Pb2HfTiO6 (P4/mmm) by GGA-PBE → unit cell dimension a 4.093 angstrom, length of lattice vector c 8.086 angstrom, crystallographic density Dx 9.030 g/cc, mean NN distance 2.163 angstrom
Si4Ge3C (Pm) by GFN1-xTB (tight binding) → average volume per atom 19.8 Å³ per atom
α-quartz silica (P3221) by non-SCC DFTB (tight binding) → B0 24 GPa; vs experimental value: bulk modulus = 36.6 GPa (quartz)
Sr2HfRuO6 (C2/m) by MACE-MPA-0 (machine-learned potential) → lowest zone-center optical phonon frequency (negative if imaginary) 55.56 cm^-1
CsCl-type LiHg (Pm-3m) by GGA-PBEsol → average volume per atom 17.5 Å³ per atom; vs experimental value: volume = 17.76 Å³/atom (diffraction)
cadmium chromium selenide spinel, uniaxial [111] strain of +1% by r2SCAN meta-GGA → calculated electronic band gap 0.73 eV; vs experimental value: unstrained CdCr2Se4 (spinel, Fd-3m): optical gap = 1.32 eV (absorption edge)
Ti2IrNiSi2 (P21/m), uniaxial [001] strain of +1.5% by PET-OMat-S (machine-learned potential) → average volume per atom 14.0 Å³ per atom
β-silicon carbide, under 4 GPa pressure by GGA-PBE → static dielectric constant κ 10.3; vs experimental value: SiC (3C, F-43m) at ambient pressure: static permittivity = 10
L10 CoPd, opposite spins on successive (110) layers by GGA-PBE → net magnetization 0.00 μB/atom; vs experimental value: CoPd (alloy, Fm-3m): saturation moment per atom = 1.165 μB (magnetic induction)
scheelite-type thorium germanate by r2SCAN meta-GGA → electron effective mass 0.67 m_e
AlBN2 (Amm2) by rev-vdW-DF2 → average volume per atom 10.3 Å³ per atom
HfZr3O8 (P-4m2) by GGA-PBEsol → calculated electronic band gap 4.07 eV
Ba3Al2Si2 (Immm), +1% isotropic strain within the (010) plane by PBE+D3 → average volume per atom 31.3 Å³ per atom; vs experimental value: unstrained Ba3Al2Si2 (Immm): volume = 29.86 Å³/atom (diffraction)
trigonal Se (P3121), +3% biaxial strain in the (0001) plane, other dimensions held by r2SCAN+D3(BJ) → lowest zone-center optical phonon frequency (negative if imaginary) 94.94 cm^-1
Al3Ag (Pm-3m), lattice parameters set to Pt3Ag values by EAM (force field) → G_Hill 51.87 GPa, isotropic Young's modulus in the Voigt–Reuss–Hill (VRH) scheme 135.8 GPa, C11 164.7 GPa, C12 95.98 GPa, C44 68.35 GPa, polycrystalline Poisson's ratio ν (Hill average) 0.310
BaB2S4 (Cc) by PBEsol+D3 → average volume per atom 20.1 Å³ per atom; vs experimental value: volume = 20.99 Å³/atom (diffraction)